DFT results

galena (PbS) (Fm-3m) | HSE | theoretical band gap Eg 0.74 eV; vs observed: band gap = 0.41 eV (bulk)
Ag1 Li1 S1 (Cmcm, #63), (100)-oriented surface, 6.8 Å thin film | DFT-LDA | theoretical band gap Eg 1.96 eV
C3 Ta2 Ti1 (Immm, #71) | DFT-LDA | theoretical band gap Eg 0.00 eV
scandium sesquitelluride (R-3m, #166) | HSE | theoretical band gap Eg 0.82 eV
AlN (Fm-3m) | SCAN | theoretical band gap Eg 5.37 eV; vs observed: AlN (phase not stated): band gap = 6.2 eV (extrapolated to 0 K, Varshni fit)
Li1 Na1 Nb2 O6 (R3, #146) | HSE06@PBE | theoretical band gap Eg 6.04 eV
BaMg2Tl (Fm-3m), (110) surface, 5.4 Å film | PBE+D3(BJ) | theoretical band gap Eg 0.00 eV
boron nitride, film, in (110) orientation,, approx. thickness 8 Å, Al instead of the outermost B | GGA-PBEsol (remark: doubtful: the gap is so narrow that the bands may be crossed or inverted) | theoretical band gap Eg 0.05 eV
Al1 Ga2 N3 (P3m1, #156) | HSE | theoretical band gap Eg 3.41 eV; vs observed: Al1 Ga2 N3 (alloy, P63mc): band gap = 4.09 eV (film, photoluminescence peak)
Pb2SeTe (R-3m), (11-20) surface, 8.9 Å film | HSE | theoretical band gap Eg 1.42 eV; vs observed: bulk PbSe0.5Te0.5 (alloy, Fm-3m): band gap = 0.3 eV (300 K, optical gap)
Mo1 O6 W1 (Pmn2_1, #31) | rVV10 | theoretical band gap Eg 1.31 eV
As1 Co1 Li1 (P4/nmm, #129), (100)-oriented surface, 9.4 Å thin film | r²SCAN | theoretical band gap Eg 0.00 eV
indium(II) telluride (P-6m2, #187), two-dimensional crystal, thickness of 2 layers | PBE+D3(BJ) | theoretical band gap Eg 1.02 eV; vs observed: InTe (P63/mmc): band gap = 2.1 eV (film, 1 layer, scanning tunnelling spectroscopy)
Pb4 Se5 Sn1 (I4/mmm, #139), (100)-oriented surface, 4.3 Å thin film | HSE | theoretical band gap Eg 1.90 eV
2H-tungsten(IV) telluride | r²SCAN | theoretical band gap Eg 0.93 eV; vs observed: WTe2 (1T' monolayer, Pmn21): band gap = 0.06 eV (monolayer, film, doped, ARPES)
In1 Sb1 Se2 Te1, two-dimensional crystal | GGA-PBEsol | theoretical band gap Eg 0.61 eV